CuAu-I-type GaSb₀.₅As₀.₅, [110]–[001] shear strain: +2.25%; DFT (PBEsol); ΔE vs. the undeformed cell: 1.687 meV per atom; shearing stress (τ): 0.949 GPa
Pt₃ISn₂N (R3m); DFT (PBEsol) (remark: doubtful); density of states within about 0.2 eV of the Fermi energy: 0.241 states/eV per atom
WTiSSe₃ (P3m1), -4.5% (0001) biaxial strain, out-of-plane dimension fixed; DFT (PBEsol); density of states within about 0.2 eV of the Fermi energy: 0.307 states/eV per atom
PbSiBiSb (R3m); rVV10; calculated band gap: 0.00 eV
ordered W₀.₂₅Mo₀.₇₅O₃ (Pm), [100]–[001] shear strain: +1.8%; rev-vdW-DF2; mean nearest-neighbour distance: 1.778 Å; shortest O–neighbor distance in the first coordination shell: 1.680 Å; longest center-to-vertex distance in the O coordination polyhedron: 1.955 Å
In₆N₅P (P3m1), +1.6% (0001) biaxial strain, out-of-plane dimension fixed; DFT (r2SCAN); calculated band gap: 0.00 eV
SnPtS₂Se₂, nanosheet; DFT (PBEsol); electron affinity χ: 4.73 eV
Hf₂ZrNbO₈ (Amm2), [001]–[010] shear strain: +4.5%; DFT (r2SCAN) (remark: doubtful); density of states within about 0.4 eV of the Fermi energy: 0.299 states/eV per atom
lead tin tetrafluoride (C222₁), C2221 polymorph 1 as the starting model; HSE06@PBE; calculated smallest direct gap: 4.054 eV; vs measured: PbSnF4 (fluorite, Fm-3m): band gap = 3.5 eV (quenched to room temperature)
cubic perovskite lead hafnium oxide; PBE0; calculated band gap: 4.21 eV; vs measured: PbHfO3 (perovskite, Pbam): band gap = 3.4 eV (optical measurement)
MgZn₂O₃ (P3m1), P3m1 atomic arrangement with 17% mixed pairs; rigid-ion Morse (force field); volume: 11.8 Å^3/atom
TaCo2 (Fd-3m), -0.5% biaxial strain in the (111) plane; DFT (PBEsol); net spin moment: 0.21 μ_B/atom
SnSi4 (Cm); DFT (PBE); unit-cell parameter a: 13.35 Å; unit cell dimension b: 4.021 Å; length of lattice vector c: 9.857 Å; ρ: 3.326 g/cc; mean nearest-neighbour distance: 2.409 Å; β (conventional cell): 119.3 °
TaWS₄ (P-6m2), under biaxial strain of +1% in the (0001) plane; DFT (LDA); density of states within about 0.2 eV of the Fermi energy: 0.397 states/eV per atom
SnSeTe, sheet, on the lattice of MoSeTe; DFT (PBEsol) (remark: doubtful); vacuum work function: 5.48 eV
Mn3Co3Ni4 (P4mm); DFT (PBE); net spin moment: 1.15 μ_B/atom
Sr₂CrHfO₆ (Fm-3m); DFT (PBEsol); density of states within about 0.2 eV of the Fermi energy: 0.387 states/eV per atom; spin polarisation in the vicinity of the Fermi level: 100 %; maximum site-projected spin moment: 1.870 μB
hafnium(IV) oxide (Pca2₁), uniaxial strain ε = -1.6% along [010]; DFT (PBEsol); volume: 10.8 Å^3/atom; vs measured: unstrained HfO2 (P21/c): volume = 11.53 Å³/atom (diffraction)
wolframite-type scandium orthotantalate, under biaxial strain of -4.5% in the (001) plane; DFT (PBEsol); ΔE vs. the undeformed cell: 49.72 meV per atom; ⟨σ_∥⟩ (tension positive): -16.13 GPa
Cd₂Au₂O₅ (P-3m1); PBE+D3; density of states within about 0.2 eV of the Fermi energy: 0.559 states/eV per atom
cubic SrVO3 (Pm-3m), spins ferromagnetic; DFT (PBE); ΔE_f: -2.77 eV/atom
IrMn (Pm-3m); BLYP (remark: doubtful: it includes the strain energy of another functional's geometry); ΔE_f: -0.18 eV/atom
NbVO5 (Cm), -1.2% biaxial strain in the (001) plane; DFT (PBEsol); ΔE vs. the undeformed cell: 4.215 meV per atom; ⟨σ_∥⟩ (tension positive): -4.084 GPa
La₂RuVO₆ (P4/mmm), pressure: 7.5 GPa; WC (remark: doubtful); net spin moment: 0.11 μ_B/atom
Ti₄Al₂CN (P-3m1), under biaxial strain of -1% in the (0001) plane; DFT (PBEsol); unit-cell parameter a: 2.974 Å; length of lattice vector c: 13.64 Å; ρ: 4.316 g/cc; mean nearest-neighbour distance: 2.256 Å; shortest C–neighbor distance in the first coordination shell: 2.072 Å; longest center-to-vertex distance in the C coordination polyhedron: 2.072 Å; vs measured: unstrained Ti2AlC0.5N0.5 (alloy, hexagonal, P63/mmc): density = 4.2 g/cm³ (polycrystal, experimental density)
one-dimensional long-period superstructure PdCu₃ (P4/mmm), [001]–[100] shear strain: +5.4%; DFT (r2SCAN); calculated band gap: 0.00 eV; vs measured: unstrained PdCu3 (Fm-3m): band gap = 0 eV (a metal, no gap)
silicon(IV) oxide (P3₁21), pressure: 5 GPa; PET-OMat-S (machine-learned potential); volume: 11.9 Å^3/atom; vs measured: SiO2 (P3221) at ambient pressure: volume = 12.56 Å³/atom (298 K, diffraction)
ordered In₁.₅Al₀.₅O₃ (R3), under biaxial strain of -1.2% in the (10-10) plane; DFT (PBE); ΔE vs. the undeformed cell: 3.088 meV per atom; ⟨σ_∥⟩ (tension positive): -3.223 GPa
ordered Ga₀.₇₅Al₀.₂₅As (P-4m2), +2% (001) biaxial strain, out-of-plane dimension fixed; GW (G0W0@PBE); calculated band gap: 1.05 eV; vs measured: Ga0.75Al0.25As (alloy, F-43m): band gap = 1.81 eV (film, 300 K, direct, reflectivity)
Ti₅Al₂C₃ MAX phase, under biaxial strain of -3% in the (0001) plane; DFT (PBE); density of states within about 0.2 eV of the Fermi energy: 0.366 states/eV per atom; ΔE vs. the undeformed cell: 29.50 meV per atom; ⟨σ_∥⟩ (tension positive): -12.36 GPa
Zr3N4 (Fd-3m); HSE06@PBE; calculated band gap: 1.80 eV; vs measured: Zr3N4 (phase not stated): band gap = 2.2 eV (approximate value)
NaLiTaNbO₆ (R3), under biaxial strain of +2.4% in the (0001) plane; DFT (PBE) (remark: doubtful: the result may have an error that comes from the set-up or the analysis); effective mass of electrons: 1.20 m0